{"formula": "Si₅C₃", "sg": "P4̄3m, cubic", "case": "at p = 2 GPa", "xc": "PBEsol", "cell volume per atom [Å3/atom]": 12}
{"formula": "CuGa₂", "sg": "P3̄m1, trigonal", "xc": "MS2", "near-Fermi-level density of states (DOS, window half-width ≈ 0.2 eV) [states/eV per atom]": 0.276, "Fermi velocity averaged over the Fermi surface [10⁵ m/s]": 10.79}
{"formula": "Sn₄ZnMgO₁₀", "sg": "Amm2, orthorhombic", "case": "(001)-plane biaxial strain: -2%", "xc": "PBEsol", "E_strain [meV atom⁻¹]": 9.115, "mean biaxial stress (tension positive) [GPa]": -5.426}
{"formula": "ZrSnVSe₆", "sg": "P3m1, trigonal", "xc": "LDA", "near-Fermi-level density of states (DOS, window half-width ≈ 0.2 eV) [states/eV per atom]": 0.385, "spin polarization around the Fermi energy [%]": 61.52, "largest local magnetic moment (spin contribution) [μB]": 1.223}
{"formula": "Al₄Se₃S", "sg": "P3m1, trigonal", "xc": "r²SCAN+D3(BJ)", "ΔHf [eV per atom]": -0.9}
{"formula": "TlPbI3", "sg": "Pm-3m", "experimental value": "TlPbI3 (Cmcm): band gap 2.3 eV (indirect)", "xc": "PBEsol0", "calculated VBM–CBM gap [eV]": 2.5}
{"formula": "ZrHf", "sg": "P6̄m2, hexagonal", "case": "(0001)-plane biaxial strain: -1%", "xc": "PBEsol", "frequency of the lowest Γ-point optical mode (negative values denote imaginary frequencies) [cm⁻¹]": 76.54}
{"formula": "FePO₄", "sg": "Cmcm, orthorhombic", "case": "ferromagnetic order", "xc": "HSE06", "calculated VBM–CBM gap [eV]": 2.4}
{"formula": "Zn₃CdO₄", "sg": "Amm2, orthorhombic", "case": "(001)-plane biaxial strain: +4.5%, cell clamped out of plane", "xc": "SevenNet-l3i5+D3(BJ) (machine-learned potential)", "frequency of the lowest Γ-point optical mode (negative values denote imaginary frequencies) [cm⁻¹]": 70.29}
{"formula": "VTi₃C₂N₂", "sg": "R3̄m, rhombohedral", "case": "+1.6% [0001] uniaxial strain", "xc": "PBE", "a-axis length [Å]": 2.992, "lattice parameter c [Å]": 29.89, "volumetric mass density [g/cm^3]": 5.300, "mean distance to the closest neighbouring atom [Å]": 2.118, "minimum first-shell coordination distance d_min of C [Å]": 2.105, "longest C–X distance (X = first-shell neighbor) [Å]": 2.125}
{"formula": "NbScBa₂O₆", "sg": "P4/mmm, tetragonal", "case": "-0.5% [110] uniaxial strain", "xc": "r²SCAN", "E_strain [meV atom⁻¹]": 0.339, "uniaxial tensile stress (negative in compression) [GPa]": -1.304}
{"formula": "Zr₂TiHfO₈", "sg": "P4̄2m, tetragonal", "case": "uniaxial [001] strain of -3%, laterally clamped", "xc": "PET-OMAD-S (machine-learned potential)", "E_strain [meV atom⁻¹]": 12.28, "uniaxial tensile stress (negative in compression) [GPa]": -12.86}
{"formula": "Al₄AsPS₃", "sg": "P6̄m2, hexagonal", "xc": "PBE", "near-Fermi-level density of states (DOS, window half-width ≈ 0.2 eV) [states/eV per atom]": 0.163}
{"formula": "GaScN₂", "sg": "R3̄m, rhombohedral", "xc": "WC", "calculated VBM–CBM gap [eV]": 1.4}
{"formula": "Ni", "sg": "Im-3m", "experimental value": "Ni (Fm-3m): ordered moment 0.6 μB (for Ni, reduced to saturation at 0 K)", "xc": "PBE", "near-Fermi-level density of states (DOS, window half-width ≈ 0.2 eV) [states/eV per atom]": 1.661, "Fermi velocity averaged over the Fermi surface [10⁵ m/s]": 2.668, "spin polarization around the Fermi energy [%]": -64.67, "largest local magnetic moment (spin contribution) [μB]": 0.541}
{"formula": "SnAs₂Se₂Te₂", "case": "2D slab, fixed SnSb₂Se₂Te₂ cell", "xc": "LDA", "calculated VBM–CBM gap [eV]": 0.0}